{"formula": "K3ClBr2", "sg": "P-3m1", "xc": "LDA", "remark": "without LO-TO splitting", "highest-frequency Γ mode without LO–TO splitting [cm^-1]": 183}
{"formula": "CdPb3S3Se", "sg": "No. 160", "case": "lattice parameters set to MgPb3S3Se values", "xc": "r²SCAN", "remark": "without LO-TO splitting", "highest-frequency Γ mode without LO–TO splitting [cm^-1]": 250}
{"formula": "Sc2IrCu", "sg": "No. 225", "xc": "PBEsol", "remark": "without LO-TO splitting", "highest-frequency Γ mode without LO–TO splitting [cm^-1]": 268}
{"formula": "La2Zn3InAl4", "sg": "No. 38", "xc": "PBEsol", "remark": "without LO-TO splitting", "highest-frequency Γ mode without LO–TO splitting [cm^-1]": 293}
{"formula": "AlSbO3", "sg": "No. 160", "xc": "r²SCAN", "remark": "without LO-TO splitting", "highest-frequency Γ mode without LO–TO splitting [cm^-1]": 701}
{"formula": "anhydrite (CaSO4)", "sg": "No. 63", "case": "+1.6% [100] uniaxial strain", "experimental value": "unstrained CaSO4 (Cmcm): highest zone-centre phonon = 1160 cm⁻¹ (Raman)", "xc": "PBEsol", "remark": "without LO-TO splitting", "highest-frequency Γ mode without LO–TO splitting [cm^-1]": 1123}
{"formula": "CsH2N", "sg": "No. 11", "xc": "PBEsol", "remark": "without LO-TO splitting", "highest-frequency Γ mode without LO–TO splitting [cm^-1]": 3347}
{"formula": "Nb2WSi6", "sg": "C222", "xc": "PBEsol", "remark": "without LO-TO splitting", "highest-frequency Γ mode without LO–TO splitting [cm^-1]": 421}
{"formula": "Sn2SiGe5", "sg": "No. 8", "case": "+2% (001) biaxial strain", "xc": "PBEsol", "remark": "without LO-TO splitting", "highest-frequency Γ mode without LO–TO splitting [cm^-1]": 356}
{"formula": "Mg2Hg5S7", "sg": "No. 160", "xc": "r²SCAN", "remark": "without LO-TO splitting", "highest-frequency Γ mode without LO–TO splitting [cm^-1]": 376}
{"formula": "Sn3MgO4", "sg": "No. 38", "case": "sheared by +4.5% between the [010] and [100] axes", "xc": "LDA", "remark": "without LO-TO splitting", "highest-frequency Γ mode without LO–TO splitting [cm^-1]": 582}
{"formula": "K2PbHfTe4", "sg": "P2/m", "case": "at 0.5 GPa", "xc": "r²SCAN", "remark": "without LO-TO splitting", "highest-frequency Γ mode without LO–TO splitting [cm^-1]": 156}